{"formula": "rhombohedral In2Ga2PSb3", "sg": "R-3m, #166", "xc": "r²SCAN", "lattice constant a [Å]": 4.007, "lattice constant c [Å]": 41.49}
{"formula": "orthorhombic CaSn2S5", "sg": "Pmmn, #59", "xc": "r2SCAN+D3(BJ)", "lattice constant a [Å]": 3.813, "lattice constant b [Å]": 17.39, "lattice constant c [Å]": 6.461}
{"formula": "triclinic W3AlO8", "sg": "P-1, #2", "case": "point defect S_O (site 2 of 8), 1-in-32 replacement", "xc": "r²SCAN", "lattice constant a [Å]": 4.861, "lattice constant b [Å]": 5.650, "lattice constant c [Å]": 9.375, "mean distance from the doped site to its 3 nearest neighbours [Å]": 2.279, "change in volume per atom [%]": 2.329}
{"formula": "tetragonal Hf5Te4", "sg": "I4/m, #87", "xc": "r²SCAN", "lattice constant a [Å]": 10.73, "lattice constant c [Å]": 3.787}
{"formula": "tetragonal NbFeRh6", "sg": "P4/mmm, #123", "case": "point defect Ni_Fe, 1-in-4 replacement", "xc": "r²SCAN", "lattice constant a [Å]": 5.409, "lattice constant c [Å]": 3.817, "mean distance from the doped site to its 12 nearest neighbours [Å]": 2.682, "change in volume per atom [%]": -0.282}
{"formula": "monoclinic TaSn2Se6", "sg": "C2/m, #12", "xc": "r2SCAN+D3(BJ)", "lattice constant a [Å]": 16.95, "lattice constant b [Å]": 3.694, "lattice constant c [Å]": 7.610, "density [g/cm³]": 6.367, "mean distance to the nearest neighbour [Å]": 2.633, "β of the conventional cell [°]": 102.4}
{"formula": "monoclinic ordered La2Br2.5Cl0.5", "sg": "C2/m, #12", "xc": "r²SCAN", "lattice constant a [Å]": 18.70, "lattice constant b [Å]": 4.072, "lattice constant c [Å]": 8.668, "density [g/cm³]": 5.169, "mean distance to the nearest neighbour [Å]": 2.944, "β of the conventional cell [°]": 105.3}
{"formula": "tetragonal Ba2CaReO6", "sg": "I4/m, #87", "xc": "r²SCAN", "lattice constant a [Å]": 5.917, "lattice constant c [Å]": 8.369, "density [g/cm³]": 6.766, "mean distance to the nearest neighbour [Å]": 2.156, "shortest distance between two atoms [Å]": 1.913, "lab value": "a = 5.896, c = 8.375 Å (diffraction)"}
{"formula": "macedonite (lead titanate)", "case": "point defect Sb_Ti, 1-in-8 replacement", "xc": "r²SCAN", "lattice constant a [Å]": 3.916, "lattice constant c [Å]": 4.189, "mean distance from the doped site to its 5 nearest neighbours [Å]": 1.966, "change in volume per atom [%]": -2.995}
{"formula": "Ba3Fe2ZnO9", "sg": "P-3m1", "xc": "r²SCAN", "lattice constant a [Å]": 5.584, "lattice constant c [Å]": 6.864}
{"formula": "trigonal Ga2Al4P3As3", "sg": "P3m1, #156", "case": "point defect Zn_Ga (site 1 of 2), 1-in-8 replacement", "xc": "r²SCAN", "lattice constant a [Å]": 3.922, "lattice constant c [Å]": 19.46, "mean distance from the doped site to its 4 nearest neighbours [Å]": 2.400, "change in volume per atom [%]": -0.108}
{"formula": "orthorhombic ordered Hg0.25Zn0.75Se", "sg": "Pmn21, #31", "case": "point defect Ag_Hg, 1-in-4 replacement", "xc": "r²SCAN", "lattice constant a [Å]": 8.098, "lattice constant b [Å]": 7.067, "lattice constant c [Å]": 6.727, "mean distance from the doped site to its 4 nearest neighbours [Å]": 2.618, "change in volume per atom [%]": -0.802}
{"formula": "A15 Ti3Ir", "sg": "Pm-3n", "case": "Cu substituting for Ti, 1 in 24", "xc": "r²SCAN", "lattice constant a [Å]": 4.981, "mean distance from the doped site to its 14 nearest neighbours [Å]": 2.871, "change in volume per atom [%]": -0.904}
{"formula": "tetragonal Ti2MoAl5", "sg": "P4/mmm, #123", "case": "point defect Zr_Ti (site 2 of 2), 1-in-8 replacement", "xc": "r²SCAN", "lattice constant a [Å]": 3.891, "lattice constant c [Å]": 8.247, "mean distance from the doped site to its 12 nearest neighbours [Å]": 2.853, "change in volume per atom [%]": 1.238}
{"formula": "tetragonal K5PdO2Br", "sg": "P4/mmm, #123", "xc": "r²SCAN", "lattice constant a [Å]": 5.248, "lattice constant c [Å]": 9.146}
{"formula": "tetragonal ZnGa3Al12", "sg": "P4/mmm, #123", "case": "point defect In_Al (site 3 of 5), 1-in-24 replacement", "xc": "r²SCAN", "lattice constant a [Å]": 3.975, "lattice constant c [Å]": 16.61, "mean distance from the doped site to its 12 nearest neighbours [Å]": 2.917, "change in volume per atom [%]": 2.148}
{"formula": "1T-niobium diselenide", "case": "point defect Zn_Nb, 1-in-9 replacement", "xc": "r2SCAN+rVV10", "lattice constant a [Å]": 3.530, "lattice constant c [Å]": 6.213, "mean distance from the doped site to its 6 nearest neighbours [Å]": 2.619, "change in volume per atom [%]": 1.273}
{"formula": "α′-CoFe", "case": "point defect Pb_Fe, 1-in-16 replacement", "xc": "PBEsol", "lattice constant a [Å]": 2.828, "mean distance from the doped site to its 8 nearest neighbours [Å]": 2.563, "change in volume per atom [%]": 2.806}
{"formula": "tetragonal Ti2PdNi2", "sg": "P4/mbm, #127", "xc": "r²SCAN", "lattice constant a [Å]": 6.817, "lattice constant c [Å]": 2.910, "density [g/cm³]": 7.846, "mean distance to the nearest neighbour [Å]": 2.479, "shortest distance between two atoms [Å]": 2.427}
{"formula": "orthorhombic BaPdAgSb2", "sg": "Cmme, #67", "case": "point defect Sn_Sb (4-fold site), 1-in-12 replacement", "xc": "r²SCAN", "lattice constant a [Å]": 6.769, "lattice constant b [Å]": 6.790, "lattice constant c [Å]": 11.19, "mean distance from the doped site to its 4 nearest neighbours [Å]": 2.726, "change in volume per atom [%]": -0.081}
{"formula": "triclinic Cu3As2O8", "sg": "P-1, #2", "case": "point defect Si_As, 1-in-4 replacement", "xc": "r²SCAN", "remark": "not the ground state", "lattice constant a [Å]": 4.958, "lattice constant b [Å]": 5.449, "lattice constant c [Å]": 6.336, "mean distance from the doped site to its 4 nearest neighbours [Å]": 1.640, "change in volume per atom [%]": -2.686}
{"formula": "LaPt4Ge12", "sg": "Im-3", "xc": "r²SCAN", "lattice constant a [Å]": 8.659, "lab value": "a = 8.623 Å (filled skutterudite)"}
{"formula": "monoclinic ordered In0.75Ga0.25As", "sg": "Pm, #6", "case": "point defect S_As (site 4 of 4), 1-in-16 replacement", "xc": "r²SCAN", "lattice constant a [Å]": 6.930, "lattice constant b [Å]": 4.250, "lattice constant c [Å]": 7.361, "mean distance from the doped site to its 4 nearest neighbours [Å]": 2.621, "change in volume per atom [%]": 0.407}
{"formula": "tetragonal Zr3GeO8", "sg": "I-42m, #121", "case": "point defect Au_Zr (8-fold site), 1-in-6 replacement", "xc": "r²SCAN", "lattice constant a [Å]": 5.040, "lattice constant c [Å]": 10.60, "mean distance from the doped site to its 8 nearest neighbours [Å]": 2.293, "change in volume per atom [%]": 1.757}